## orthorhombic SiO$_{2}$ (Ima2), biaxial ε$_{∥}$ = +0.8%, (001) plane
HSE06@PBE results
calculated energy gap: 7.4 eV
measured: unstrained SiO2 (quartz, P3121): band gap 9.0 eV (approximate)

## BiSbSe$_{3}$, two-dimensional structure, +0.75% in-plane biaxial strain
PBEsol results
remark: doubtful
electron affinity (EA): 5.2 eV

## trigonal B$_{3}$BiAsSb (P3m1)
PBE results
conduction-band effective mass: 0.17 m_e

## tetragonal YSc$_{2}$InN$_{4}$ (I4/mmm)
PET-MAD-S 1.6 (machine-learned potential) results
bulk modulus: 182 GPa

## tetragonal PbSnHf$_{2}$O$_{6}$ (P4/mmm)
MACE-MPA-0 (machine-learned potential) results
lowest Γ-point phonon frequency excluding acoustic modes (imaginary reported as negative): -144.1 1/cm

## B2 RuHf (Pm-3m)
PBE results
crystal density: 13.63 g cm⁻³
mean NN distance: 2.807 Å
lattice parameter a: 3.241 Å
Hf-site bond length averaged over the 8 nearest neighbours: 2.807 Å
measured: a = 3.233 Å (diffraction)

## Sb$_{2}$Se$_{3}$, two-dimensional structure
PBE results
mean NN distance: 2.856 Å
thickness between the outermost atoms: 6.907 Å
lattice parameter a: 4.066 Å
Sb-site bond length averaged over the 6 nearest neighbours: 2.917 Å

## Ba2RuSnO6 (P4/mmm), +2% uniaxial strain along [100], other dimensions held
PET-OMat-S (machine-learned potential) results
total energy per atom referenced to zero strain: 4.169 meV atom⁻¹
uniaxial normal stress (compression negative): 4.645 GPa